Simulation summary

Formula; Space group; System; Theory; Remark; Result; expt.
YGeTaO6; P312; -; DD-r2SCANH; -; "strong-absorption edge at α = 10 × 10⁴ cm⁻¹ 6.580 eV; reflectivity at 589 nm 10.03 %; 589 nm refractive index 1.927; k at 589 nm 0.000; 193 nm refractive index 2.527; k at 193 nm 0.070"; -
triclinic Al2 S1 Se1 Te1; #1; -; DFT-HSE06; -; "strong-absorption edge at α = 10 × 10⁴ cm⁻¹ 3.900 eV; reflectivity at 589 nm 18.42 %; 589 nm refractive index 2.504; k at 589 nm 0.000; 193 nm refractive index 2.702; k at 193 nm 1.937"; -
kesterite Cu2ZnGeS4; #82; [110] axis strained by -3%, remaining dimensions unchanged; DFT-HSE06; -; "strong-absorption edge at α = 10 × 10⁴ cm⁻¹ 2.735 eV; reflectivity at 589 nm 25.33 %; 589 nm refractive index 3.025; k at 589 nm 0.063; 193 nm refractive index 2.582; k at 193 nm 1.351"; unstrained Cu2ZnGeS4 (I-4): refractive index = 2.65 (at 886 nm, variable-angle spectroscopic ellipsometry)
orthorhombic Cu1 Lu1 O3; #57; [010], [001] shear strain component = +2.25%; DFT-PBEsol; -; "strong-absorption edge at α = 10 × 10⁴ cm⁻¹ 1.271 eV; reflectivity at 589 nm 33.06 %; 589 nm refractive index 2.289; k at 589 nm 1.691; 193 nm refractive index 2.147; k at 193 nm 0.682"; -
Ni2In-type BaF2; -; P = 16 GPa; DFT-PBEsol; -; "strong-absorption edge at α = 10 × 10⁴ cm⁻¹ 7.370 eV; reflectivity at 589 nm 8.053 %; 589 nm refractive index 1.792; k at 589 nm 0.000; 193 nm refractive index 2.047; k at 193 nm 0.001"; BaF2 (Fm-3m) at ambient pressure: refractive index = 1.5 (emission peak 310 nm)
monoclinic Mg2 Pb1 Te4 Zn1; #6; [100] axis strained by +1.5%, remaining dimensions unchanged; DFT-r2SCAN; -; "strong-absorption edge at α = 10 × 10⁴ cm⁻¹ 2.238 eV; reflectivity at 589 nm 30.66 %; 589 nm refractive index 3.453; k at 589 nm 0.299; 193 nm refractive index 1.506; k at 193 nm 2.146"; -
Ruddlesden-Popper Sr2SnO4; I4/mmm; at 3 GPa; mBJ; -; "strong-absorption edge at α = 10 × 10⁴ cm⁻¹ 5.914 eV; reflectivity at 589 nm 8.088 %; 589 nm refractive index 1.795; k at 589 nm 0.000; 193 nm refractive index 2.181; k at 193 nm 0.233"; -
Al2SbP; I-42d; -; DD-PBE0; -; "strong-absorption edge at α = 10 × 10⁴ cm⁻¹ 2.810 eV; reflectivity at 589 nm 29.43 %; 589 nm refractive index 3.366; k at 589 nm 0.125; 193 nm refractive index 1.327; k at 193 nm 2.599"; -
Föppl-structure LiO; -; -1.5% uniaxial strain parallel to [1-100]; DFT-HSE06; -; "strong-absorption edge at α = 10 × 10⁴ cm⁻¹ 7.014 eV; reflectivity at 589 nm 5.582 %; 589 nm refractive index 1.619; k at 589 nm 0.000; 193 nm refractive index 1.784; k at 193 nm 0.103"; -
cubic C2 N4 Si1; #224; +3.6% (111) biaxial strain, out-of-plane dimension fixed; TASK; -; "strong-absorption edge at α = 10 × 10⁴ cm⁻¹ 5.536 eV; reflectivity at 589 nm 5.150 %; 589 nm refractive index 1.587; k at 589 nm 0.000; 193 nm refractive index 1.563; k at 193 nm 1.229"; -
orthorhombic Mg1 S6 Zn5; #21; -; DFT-PBEsol; -; "strong-absorption edge at α = 10 × 10⁴ cm⁻¹ 3.696 eV; reflectivity at 589 nm 20.94 %; 589 nm refractive index 2.687; k at 589 nm 0.002; 193 nm refractive index 2.246; k at 193 nm 2.172"; -
CaZnCdSeO6; R3; on the lattice of CaZnCdTeO6; DFT-PBEsol; doubtful: a control may not isolate what it is meant to, or may not be quite as described; strong-absorption edge at α = 10 × 10⁴ cm⁻¹ 2.503 eV; -
trigonal F6 Ge1 Mg1; #163; -; HSEsol; -; "strong-absorption edge at α = 10 × 10⁴ cm⁻¹ 9.039 eV; reflectivity at 589 nm 2.586 %; 589 nm refractive index 1.383; k at 589 nm 0.000; 193 nm refractive index 1.446; k at 193 nm 0.000"; -
hexagonal Mg3 S2 Se1; #186; P = 2 GPa; DFT-r2SCAN; -; "strong-absorption edge at α = 10 × 10⁴ cm⁻¹ 5.125 eV; reflectivity at 589 nm 12.87 %; 589 nm refractive index 2.119; k at 589 nm 0.000; 193 nm refractive index 2.912; k at 193 nm 1.661"; -
orthorhombic F1 H1 Zn1; #31; keeping the MgHF lattice; evGW0@PBEsol; -; "strong-absorption edge at α = 10 × 10⁴ cm⁻¹ 4.941 eV; reflectivity at 589 nm 9.573 %; 589 nm refractive index 1.896; k at 589 nm 0.000; 193 nm refractive index 1.482; k at 193 nm 1.213"; -
cubic Ag1 B1 C4 N4; #215; biaxial ε∥ = +0.8%, (001) plane; GAM; -; "strong-absorption edge at α = 10 × 10⁴ cm⁻¹ 4.722 eV; reflectivity at 589 nm 6.250 %; 589 nm refractive index 1.667; k at 589 nm 0.000; 193 nm refractive index 2.008; k at 193 nm 0.014"; -
Cu2BiScSe4; Amm2; -; PBE0; -; "strong-absorption edge at α = 10 × 10⁴ cm⁻¹ 2.554 eV; reflectivity at 589 nm 33.20 %; 589 nm refractive index 3.718; k at 589 nm 0.042; 193 nm refractive index 2.211; k at 193 nm 2.268"; -
triclinic Ag2 S3 Se1 Sn1 Sr1; #1; -; GW (G0W0@r2SCAN); -; "strong-absorption edge at α = 10 × 10⁴ cm⁻¹ 2.889 eV; reflectivity at 589 nm 21.63 %; 589 nm refractive index 2.739; k at 589 nm 0.018; 193 nm refractive index 2.354; k at 193 nm 1.701"; -
orthorhombic Cd3 S3 Se1 Zn1; #38; -; DFT-HSE06; -; "strong-absorption edge at α = 10 × 10⁴ cm⁻¹ 3.362 eV; reflectivity at 589 nm 21.29 %; 589 nm refractive index 2.710; k at 589 nm 0.082; 193 nm refractive index 2.923; k at 193 nm 1.497"; -
rhombohedral Ge4 O7 S1; #146; -; CAM-B3LYP; -; "strong-absorption edge at α = 10 × 10⁴ cm⁻¹ 4.639 eV; reflectivity at 589 nm 13.62 %; 589 nm refractive index 2.170; k at 589 nm 0.000; 193 nm refractive index 2.459; k at 193 nm 0.516"; -
CaAgSb; Pnma; +0.5% biaxial strain in the (001) plane; DFT-r2SCAN; -; "strong-absorption edge at α = 10 × 10⁴ cm⁻¹ 1.593 eV; reflectivity at 589 nm 45.07 %; 589 nm refractive index 4.565; k at 589 nm 1.508; 193 nm refractive index 1.335; k at 193 nm 1.674"; -
cubic Li3 O4 Ta1; #217; -; DFT-r2SCAN; doubtful: the cell isn't fully relaxed; "strong-absorption edge at α = 10 × 10⁴ cm⁻¹ 5.659 eV; reflectivity at 589 nm 11.25 %; 589 nm refractive index 2.010; k at 589 nm 0.000; 193 nm refractive index 2.792; k at 193 nm 1.493"; -
monoclinic Mg1 Pb1 Sn1 Te3; #15; C2 configuration, 71% heteroatomic pairs; DFT-HSE06; doubtful: a label or description may not fit the structure that was computed; "strong-absorption edge at α = 10 × 10⁴ cm⁻¹ 1.492 eV; reflectivity at 589 nm 54.23 %; 589 nm refractive index 5.276; k at 589 nm 2.593; 193 nm refractive index 1.583; k at 193 nm 1.890"; -
hexagonal O1 Sr1; #194; biaxial ε∥ = -1%, (11-20) plane; DD-r2SCANH; -; "strong-absorption edge at α = 10 × 10⁴ cm⁻¹ 5.864 eV; reflectivity at 589 nm 8.515 %; 589 nm refractive index 1.824; k at 589 nm 0.000; 193 nm refractive index 2.155; k at 193 nm 0.223"; unstrained O1 Sr1 (Fm-3m): refractive index = 1.87 (at 589.3 nm, 293 K)